Compound & Space group & System & Method & Result & measured \\
\hline
ZnHg4Se2Te3 & No. 160 & ε_biax = -3% in the (11-20) plane, all other strains zero & GAM & ΔE vs. the undeformed cell 15.94 meV per atom; mean biaxial stress (tension positive) -2.435 GPa & - \\
PdPtTiMg & No. 216 & - & HSE06 hybrid DFT & single-crystal elastic constant C44 75.36 GPa; Poisson's ratio from the Hill-averaged bulk and shear moduli 0.395 & - \\
Al2Se5 & No. 12 & -3% [010] uniaxial strain & optB88-vdW & theoretical E_g 1.4 eV & - \\
hexagonal Ga2S3 & - & - & r2SCAN meta-GGA & volume 22 A^3/atom & Ga2S3 (Cc): volume 21.34 Å³/atom (294 K, diffraction) \\
pyrite-type RuS2 & - & P = 6 GPa & HSE06 hybrid DFT & theoretical lowest direct bandgap 2.182 eV & RuS2 (Pa-3) at ambient pressure: smallest direct gap 1.85 eV \\
AlAgS2 & No. 166 & - & vdW-DF2 & theoretical lowest direct bandgap 1.806 eV & AlAgS2 (I-42d): band gap 3.13 eV (single crystal, room-temperature gap) \\
ZnS & No. 160 & (0001) in-plane biaxial strain of +3% & DD-r2SCANH & theoretical lowest direct bandgap 3.554 eV & unstrained ZnS (β, F-43m): band gap 3.54 eV (300 K) \\
BiMgBaF & No. 129 & (001) in-plane biaxial strain of -1% & GGA-PBEsol & lowest optical phonon frequency at Γ (imaginary shown as negative) 60.24 1/cm & - \\
ordered In0.8Al0.2N & No. 160 & - & HISS & volume 14 A^3/atom & - \\
Ga2CS & No. 122 & - & GGA-PBEsol & electron effective mass 0.35 m₀ & - \\
Al3InN3Sb & No. 6 & - & GGA-PBEsol & D(E) averaged from about 0.2 eV below to about 0.2 eV above E_F 0.210 states/eV per atom & - \\
BiTlAg2Cl6 & No. 146 & - & DD-PBE0 & theoretical E_g 4.7 eV & - \\